Simulation summary

With r2SCAN+D3(BJ)+SOC, we obtain for Cd3HgSb4As4 in R3m (+3% biaxial strain in the (0001) plane) (remark: doubtful) a strain energy per atom of 11.13 meV atom⁻¹.
Calculations on RhSb in P63/mmc with r2SCAN meta-GGA yield a lowest optical phonon frequency at Γ (imaginary shown as negative) of 97.22 cm^-1.
Calculations on Sr5MgO6 in C2/m (biaxially strained by +1% in the (100) plane) with RS-DDH yield a calculated band gap E_g of 5.9 eV.
With HSE06 hybrid DFT, we obtain for LaCo2B2 in I4/mmm (biaxially strained by -2% in the (001) plane) (remark: without LO-TO splitting) a highest optical phonon frequency at Γ of 642 cm^-1.
With AM05, we obtain for WPt2Ni in I4/mmm an atomic volume of 14 Å³ per atom.
Calculations on Ra2ZnSeO6 in Fm-3m with PET-MAD-S 1.6 (machine-learned potential) yield an atomic volume of 13 Å³ per atom.
With HSE06 hybrid DFT, we obtain for GaAlB2N4 in Amm2 (biaxially strained by -0.75% in the (001) plane) a calculated lowest direct bandgap of 4.565 eV, a strain energy per atom of 1.628 meV atom⁻¹ and an average in-plane stress (tensile positive) of -3.996 GPa.
Calculations on Ti2VC3 in P4/mmm with PET-OMat-S (machine-learned potential) yield an atomic volume of 10 Å³ per atom.
With SG4, we obtain for Rb2SeBr4 in I4/mmm (biaxially strained by +1% in the (110) plane) an ε_s of 7.
With PBEsol+SOC, we obtain for IrCoAl2 in Fm-3m (at the lattice parameters of IrRhAl2) a net magnetization of 0.0 μB/atom.
With DFT (PBEsol), we obtain for GeHf2SiSb2 in P-4m2 (on the lattice of GeNb2SiSb2) a resistivity ρ at 300 K of 14 micro-ohm cm.
Calculations on SrCaS2 in R-3m (biaxially strained by +2% in the (10-10) plane) with SCAN+rVV10 yield a strain energy per atom of 7.457 meV atom⁻¹ and an average in-plane stress (tensile positive) of 2.271 GPa.
Calculations on Cd3ZnSe3Te in Cm (pressurized to 3 GPa) with r2SCAN meta-GGA yield an atomic volume of 27 Å³ per atom.
With HSE06 hybrid DFT, we obtain for K2CdTe2 in Ibam a calculated lowest direct bandgap of 2.665 eV.
With r2SCAN meta-GGA, we obtain for rhombohedral double perovskite Ba2BiTaO6 (pressurized to 10 GPa) a volume strain ε_V of -6.211 %.
With DFT (PBEsol), we obtain for MgLa2FeSe6 in R-3 (remark: without LO-TO splitting) a highest optical phonon frequency at Γ of 267 cm^-1.
Calculations on CaCoAlSi2 in I-4m2 with MACE-MPA-0 (machine-learned potential) (remark: without LO-TO splitting) yield a highest optical phonon frequency at Γ of 398 cm^-1.
With RS-DDH+SOC, we obtain for scheelite-type LuVO4 in I41/a a calculated lowest direct bandgap of 4.581 eV. Measurements on LuVO4 (I41/amd) find a band gap of 3.79 eV (normal-incidence reflectance maximum).
With AM05, we obtain for LaAlIn2O6 in R-3 (remark: doubtful) a harmonic average of the effective mass of holes over crystal directions of 1.944 m0.
Calculations on InGa2BAsP3 in Cm with DFT (PBEsol) yield a VRH shear modulus G of 47.25 GPa, an aggregate Young's modulus Y (VRH) of 119.4 GPa, a maximum zone-centre phonon frequency ω_max of the modelled cell of 618.3 cm^-1, a mixing energy relative to InGa2BAs4 and InGa2BP4 in the Cm structure of 31.89 meV atom⁻¹, a Poisson's ratio ν_H in the Hill approximation of 0.263 and a calculated Vickers hardness (empirical relation) of 7.135 GPa.
Calculations on Ca2SF2 in P-3m1 (+4.5% shear deformation between [0001] and [1-100]) with r2SCAN meta-GGA yield a calculated lowest direct bandgap of 3.999 eV.
With r2SCAN meta-GGA, we obtain for BaCuSi2 in R-3m a phonon-limited in-plane resistivity ρ_ab at 300 K of 30.10 micro-ohm cm, an e-ph resistivity at 300 K (I ∥ c) of 55.72 micro-ohm cm, a λ of 0.484 and an electron mean free path at 300 K of 6.633 nm.
With r2SCAN+rVV10, we obtain for La3Y2LuSb3P3 in Cm an atomic volume of 28 Å³ per atom.
With optB88-vdW, we obtain for CdIn2SiAs3P in Cm (remark: doubtful: it includes the strain energy of another functional's geometry) a formation energy of -0.2 eV per atom.
Calculations on BaRhZn2 in R-3m with HSE06 hybrid DFT yield an atomic volume of 24 Å³ per atom.
With SCAN0, we obtain for tetragonal strontium carbide in I4/mmm ((001) biaxial strain, ε_∥ = -4.5%, ε_⊥ = 0) a calculated band gap E_g of 3.5 eV.
With DFT-LDA, we obtain for FeCoAl2 in Fm-3m (pressurized to 15 GPa) a lowest optical phonon frequency at Γ (imaginary shown as negative) of 279.5 cm^-1.
With DFT (PBEsol), we obtain for CaSc2ZrO6 in R3 (+1.2% shear deformation between [11-20] and [0001]) (remark: without LO-TO splitting) a highest optical phonon frequency at Γ of 651 cm^-1.
With DFT (PBEsol), we obtain for RhAl3 in Cmcm a bulk elastic modulus of 138 GPa.
With DFT (PBEsol), we obtain for BaCaCu in I4mm (remark: without LO-TO splitting) a highest optical phonon frequency at Γ of 158 cm^-1.
With DFT (PBEsol), we obtain for CsYIn2I4Br2 in P1 an atomic volume of 44 Å³ per atom.
Calculations on gallium vanadate in F-43m with r2SCAN meta-GGA yield a lowest optical phonon frequency at Γ (imaginary shown as negative) of -58.65 cm^-1, an ε_∞ (isotropic average) of 2.603, a zero-frequency electronic refractive index (directional average) of 1.613 and a n_e − n_o of 0.000.